Simulation summary

Task: estimate the r²SCAN+rVV10 result for NdScSb [I4/mmm, no. 139].
Answer: degree of elongation of the equilibrium particle shape 1, Wulff shape flatness 1.172, largest {hkl} Wulff area fraction 42 %, mean surface energy of the equilibrium morphology 1.10 J/m², formation energy at a particle size of 5 nm -0.796 eV atom⁻¹ and degree of sphericity of the equilibrium crystal habit 0.94

Q: What does the study of adsorption in BEEF-vdW (on RPBE's structures) give for a (2 1 1)-oriented surface of CaPd₄Si₂ [P4₂/mnm, no. 136] (slab: large)?
A: The standard deviation of the oxygen adsorption energy over the BEEF-vdW ensemble is 0.30 eV.

Task: estimate the derived from HSE06, and from the study of doping limits (r²SCAN+rVV10, against HSE06's band edges) result for Cu3TaTe2Se2 [Cmm2].
Answer: energy span from the hole-doping limit to the electron-doping limit 1.78 eV

Q: What does r²SCAN give for Tl₄GeS₄ [Cc, no. 9]?
A: The atomic volume is 28.7 Å^3/atom.
As measured, it has a volume of 27.51 Å³/atom (diffraction).